Calculated properties

## CaYO4N (Cmm2)
HSE06 results
atomic volume: 14.9 Å³/atom

## Fe2LiAs2 (P4mm)
r2SCAN results
atomic volume: 18.7 Å³/atom

## LaPt2AlGe (P4/nmm)
r2SCAN results
atomic volume: 19.5 Å³/atom

## chalcopyrite SnBeAs2 (I-42d)
HSE06 results
atomic volume: 22.1 Å³/atom

## Rh3Nb (Pm-3m)
PBE results
atomic volume: 14.7 Å³/atom
observed: volume 14.43 Å³/atom (diffraction)

## PbTaO4 (Cc)
r2SCAN+rVV10 results
atomic volume: 13.0 Å³/atom

## OsTc (P-6m2)
r2SCAN results
atomic volume: 14.1 Å³/atom

## BaNi5As3 (Cmcm)
r2SCAN results
atomic volume: 15.5 Å³/atom

## Hf2HgSrO6 (R32)
PBE results
atomic volume: 13.7 Å³/atom

## Li5GeN3 (C2221)
r2SCAN results
atomic volume: 9.1 Å³/atom

## SrBa2Sb2 (P3m1)
r2SCAN results
atomic volume: 43.0 Å³/atom

## beta-PbO (Pbcm)
rev-vdW-DF2 results
atomic volume: 19.9 Å³/atom
observed: volume 19.22 Å³/atom (diffraction)

## Ga4B9N9Se4 (R-3m)
r2SCAN+rVV10 results
atomic volume: 14.0 Å³/atom

## HfTeSe (P3m1)
r2SCAN results
atomic volume: 29.6 Å³/atom

## AlZr2Ge2 (P4/mbm)
r2SCAN results
atomic volume: 18.3 Å³/atom

## Na2S (P42/mmc)
r2SCAN results
atomic volume: 23.3 Å³/atom
observed: Na2S (Fm-3m): volume 23.39 Å³/atom (diffraction)

## GdFeO3-type NiBiO3
r2SCAN results
atomic volume: 11.2 Å³/atom

## NiO (P63/mmc)
r2SCAN+U results
atomic volume: 9.2 Å³/atom
observed: NiO (Fm-3m): volume 9.11 Å³/atom (diffraction)

## Cs2KCoF6 (Fm-3m)
r2SCAN+U results
atomic volume: 18.2 Å³/atom

## CsBO2 (Fd-3m)
HSE06 results
atomic volume: 11.7 Å³/atom
observed: CsBO2 (R-3c): volume 18.71 Å³/atom (diffraction)

## GaSrLiN2 (P2/m)
r2SCAN results
atomic volume: 12.9 Å³/atom
observed: GaSrLiN2 (C2/m): volume 13.00 Å³/atom (diffraction)

## Ir3Ta (P63/mmc)
r2SCAN results
atomic volume: 14.8 Å³/atom
observed: Ir3Ta (Pm-3m): volume 14.70 Å³/atom (diffraction)

## ordered Cs0.5Li1.5CdTe2 (I-4m2)
r2SCAN results
atomic volume: 31.4 Å³/atom

## Fe2Ca2O5 (I-42m)
r2SCAN+U+rVV10 results
atomic volume: 12.8 Å³/atom
observed: Fe2Ca2O5 (Pnma): volume 12.40 Å³/atom (diffraction)